Computed values

Experiment gives WS2 (R3m) an ionisation energy of 5.74 eV (film, 1 layer). We ran rev-vdW-DF2 on an atomically thin sheet of 3R-WS2 (1 layer) and found that its E_vac − E_VBM is 5.91 eV. We ran rVV10 on an atomically thin sheet of CdCl2-type CoCl2 (R-3m) (4 layers) and found that its E_vac − E_VBM is 6.59 eV. When a (111)-oriented cubic Ag2O surface (5.4 Å film) is calculated with DFT (LDA), the E_vac − E_VBM is 5.74 eV. When an atomically thin sheet of β-H2NiO2 (1 layer) is calculated with HSE03, the E_vac − E_VBM is 4.01 eV. When a (010)-oriented ordered Ga0.8Al0.2As surface (Cm) (6.1 Å film) is calculated with HSE06@PBE, the E_vac − E_VBM is 5.44 eV. We ran DFT-HSE06 on an atomically thin sheet of SnSSe (Cm) (2 layers) (remark: doubtful) and found that its E_vac − E_VBM is 6.58 eV. Experimentally, SiO2 (amorphous) has an ionisation energy of 9.4 eV. When a (001)-oriented rutile-type SiO2 surface (16.2 Å film) is calculated with PBE+D3(BJ), the E_vac − E_VBM is 6.67 eV. We ran DFT-PBEsol on a (100)-oriented ordered ZnSe0.2Te0.8 surface (I-4) (14.2 Å film) and found that its E_vac − E_VBM is 5.26 eV.